{"compound": "InGaSeTe (100)", "space_group": "C2, no. 5", "system": "12.7 Å thick film", "method": "HSE06@PBE", "calculated smallest direct gap [eV]": 1.456}
{"compound": "Bi2O2ClBr", "space_group": "P2_1/m, no. 11", "method": "HSE06@PBE", "calculated smallest direct gap [eV]": 3.283}
{"compound": "potassium iodide (KI)", "system": "thin film exposing the (001) face, ~10 Å thick, outermost K replaced by Cs", "method": "HSE06", "calculated smallest direct gap [eV]": 4.527}
{"compound": "potassium metaantimonate (KSbO3)", "space_group": "R-3, no. 148", "system": "(10-11) surface, 13.6 Å thick film", "method": "r2SCAN+D3(BJ)", "calculated smallest direct gap [eV]": 3.222}
{"compound": "GaSBr", "space_group": "Pmmn, no. 59", "system": "isolated sheet, 2-layer stack", "method": "LDA", "calculated smallest direct gap [eV]": 1.370}
{"compound": "Ga3PAsSb (11-20)", "space_group": "P3m1, no. 156", "system": "6.0 Å thick film", "method": "r2SCAN", "calculated smallest direct gap [eV]": 0.521}
{"compound": "vacancy-ordered double perovskite cesium hexabromoplatinate(IV)", "space_group": "Fm-3m, no. 225", "system": "(110) surface, 3.8 Å thick film", "method": "PBEsol", "calculated smallest direct gap [eV]": 1.895, "expt.": "bulk Cs2PtBr6 (Fm-3m): optical gap 1.88 eV (powder)"}
{"compound": "ScGaN2", "space_group": "Pmmn, no. 59", "method": "HSE06", "calculated smallest direct gap [eV]": 2.745}